Simulation summary

At the MACE-MPA-0+D3(BJ) (machine-learned potential) level, MgCd<sub>2</sub>Zn<sub>2</sub>Se<sub>5</sub> (Imm2) (remark: without LO-TO splitting) shows a top optical phonon of 311 cm-1. According to PET-OMat-S (machine-learned potential), HfNbCSb (P6<sub>3</sub>mc) has a volume of 16.8 Å³/atom. At the vdW-DF2 level, GaAlB<sub>2</sub>P<sub>4</sub> (Amm2) ((001) in-plane biaxial strain of -3%, no out-of-plane cell relaxation) shows a lowest optical phonon at the zone centre (negative if imaginary) of 107.8 cm⁻¹. At the TASK level, Mg<sub>4</sub>SnS<sub>4</sub>Te (R3m) (at the lattice parameters of Cd<sub>4</sub>SnS<sub>4</sub>Te) shows a calculated band gap of 1.75 eV. According to AM05, Hf4CoAl (I422) has a density of states within about 0.2 eV of the Fermi level of 0.977 states/eV per atom. According to HSE06, BaSr<sub>2</sub>NiO<sub>4</sub> (C2/c) (remark: without LO-TO splitting) has a top optical phonon of 625 cm-1. At the PBEsol level, indium vanadate (Cmcm) (remark: without LO-TO splitting) shows a top optical phonon of 929 cm-1. Measurements on it find a highest zone-centre phonon of 918 cm⁻¹ (Raman). At the WC level, La4NiAl3 (Pmm2) (remark: doubtful: it includes the strain energy of another functional's geometry) shows an energy of formation of -0.27 eV/atom. At the PBEsol level, cadmium diarsenide (I4<sub>1</sub>22) shows a lowest optical phonon at the zone centre (negative if imaginary) of 47.62 cm⁻¹, a mean lattice thermal conductivity at 300 K of 2.981 W/(m K), a lattice thermal conductivity across the c axis at 300 K of 2.214 W/(m K), a lattice thermal conductivity along the c axis at 300 K of 4.515 W/(m K) and a mean lattice thermal conductivity at 300 K with a single isotope of each element of 2.998 W/(m K). At the PBEsol level, ScAlGa (Cmcm) shows a density of states within about 0.2 eV of the Fermi level of 0.517 states/eV per atom, a shear modulus (Hill average) of 55.45 GPa, a Young's modulus (Hill average) of 137.8 GPa, a Drude plasma energy (mean over directions) of 4.106 eV, a resistivity times mean free path, ρλ (mean over directions) of 14.56 10⁻¹⁶ Ω m² and a Poisson's ratio (Hill average) of 0.242. At the r2SCAN level, AlGeSb (R-3m) (remark: metallic, and in good metals electrons carry most of the heat; the lattice part leaves out scattering by electrons, so may be too high) shows a lowest optical phonon at the zone centre (negative if imaginary) of 45.65 cm⁻¹, a mean lattice thermal conductivity at 300 K of 25.62 W/(m K), a lattice thermal conductivity across the c axis at 300 K of 28.23 W/(m K), a lattice thermal conductivity along the c axis at 300 K of 20.40 W/(m K) and a mean lattice thermal conductivity at 300 K with a single isotope of each element of 26.81 W/(m K). According to PBEsol, BeZn<sub>2</sub>CdTe<sub>4</sub> (P-42m) (remark: without LO-TO splitting) has a top optical phonon of 418 cm-1. According to optB88-vdW+U, InGaMgO<sub>4</sub> (Imma) has a volume of 11.9 Å³/atom. According to rMS-RPBEl, Ti4SiCN2 (Pmm2) (on the lattice of Mo4SiCN2) has a density of states within about 0.2 eV of the Fermi level of 0.531 states/eV per atom. According to PBEsol, KNa<sub>5</sub>H<sub>4</sub>F<sub>2</sub> (Cmmm) has a longitudinal speed of sound in a polycrystal of 5.503 km/s, a transverse speed of sound in a polycrystal of 3.322 km/s and an elastic Debye temperature of 446.4 K. According to MACE-MPA-0 (machine-learned potential), Na3Ag3Sb2 (R-3m) (+2% uniaxial strain along [0001]) (remark: without LO-TO splitting) has a top optical phonon of 193 cm-1. According to WC, Ta<sub>2</sub>PtTi<sub>3</sub> (R-3m) has a density of states within about 0.2 eV of the Fermi level of 0.702 states/eV per atom. According to LDA, LiCa<sub>4</sub>B<sub>3</sub>N<sub>6</sub> (Im-3m) (at the lattice parameters of LiSr<sub>4</sub>B<sub>3</sub>N<sub>6</sub>) (remark: without LO-TO splitting) has a top optical phonon of 1674 cm-1. At the CAM-B3LYP level, B<sub>2</sub>AsBi (P-4m2) (at the lattice parameters of B<sub>2</sub>AsSb) shows a calculated smallest direct gap of 4.034 eV. At the r2SCAN level, NiAu<sub>2</sub>In<sub>4</sub> (R-3m) shows a lowest optical phonon at the zone centre (negative if imaginary) of 54.93 cm⁻¹. At the PET-OMat-S (machine-learned potential) level, ScHf4Ti (Amm2) (+1.2% biaxial strain in the (100) plane) (remark: without LO-TO splitting) shows a top optical phonon of 203 cm-1. At the HSE06 level, RbCrS<sub>2</sub> (R3m) ((10-10) in-plane biaxial strain of +2%, no out-of-plane cell relaxation) shows a mean distance to the nearest neighbour of 2.672 Å, a shortest distance from S to its first shell of neighbours of 2.466 Å and a longest distance from S to its first shell of neighbours of 2.488 Å. At the PET-MAD-S 1.6 (machine-learned potential) level, Ag<sub>2</sub>InScSe<sub>3</sub>S (P1) shows a lowest optical phonon at the zone centre (negative if imaginary) of 21.23 cm⁻¹. At the PBEsol level, HfTiPd<sub>2</sub>Cu<sub>2</sub>Al<sub>2</sub> (P-4m2) shows a bulk modulus of 161 GPa.